First-principles data

| crystal | symmetry | case | experimental value | method | remark | result |
|---|---|---|---|---|---|---|
| Zn₄Ni | I4/mmm | - | - | PET-OMat-S (machine-learned potential) | doubtful: the cell is unstable against strain in DFT | elastic constant C11 64.34 GPa; elastic constant C12 58.20 GPa; elastic constant C13 56.58 GPa; elastic constant C33 121.7 GPa; elastic constant C44 -14.41 GPa |
| ordered GaTe₀.₂₅Se₀.₅S₀.₂₅ | - | isolated sheet | - | r²SCAN | - | electron effective mass 0.23 m_e |
| ZnNiPCl | - | isolated sheet | - | GGA-PBE | - | magnetic moment 0.41 μB/atom |
| cubic perovskite NbCaO₃ | Pm3̄m | - | - | PET-OMAD-S (machine-learned potential) | - | longitudinal speed of sound in a polycrystal 7.589 km/s; transverse speed of sound in a polycrystal 3.619 km/s; elastic Debye temperature 520.2 K |
| AlB5N6 | R32 | -2% biaxial strain in the (0001) plane | - | revPBE+D3(BJ) | - | hole mass (harmonic mean over directions) 0.984 m_e |
| ordered In₀.₅Ga₀.₅Sb | Cm | - | - | GGA-PBE | - | formation energy -0.14 eV/atom |
| 4H-Ge | P63/mmc | +3% biaxial strain in the (10-10) plane | unstrained Ge (diamond type, Fd-3m): highest zone-centre phonon = 301 cm⁻¹ (Raman scattering) | Tersoff (force field) | without LO-TO splitting | highest zone-center phonon 321 cm-1 |
| ordered In₀.₂₅Ga₀.₇₅Te₀.₂₅Se₀.₇₅ | P3m1 | +3% biaxial strain in the (0001) plane | - | PBE+D3(BJ) | - | strain normal to the (0001) plane -2.442 % |
| ZrGeO₄ | P4/nbm | - | ZrGeO4 (I41/a): volume = 10.41 Å³/atom (diffraction) | rigid-ion Morse (force field) | - | volume 10.4 Å³/atom |
| GaAl2N2Sb | P3m1 | - | - | PBEsol+SOC | doubtful | density of states within about 0.2 eV of the Fermi level 0.182 states/eV per atom |
| wurtzite CuCl | - | -1% biaxial strain in the (0001) plane | - | GGA-PBE | - | strain normal to the (0001) plane 1.080 % |
| Ni₂Pd₃CoFe₂ | Pmmm | +1.5% biaxial strain in the (100) plane | - | MACE-MPA-0 (machine-learned potential) | - | energy relative to the unstrained cell 3.500 meV/atom; mean in-plane stress, positive in tension 2.795 GPa |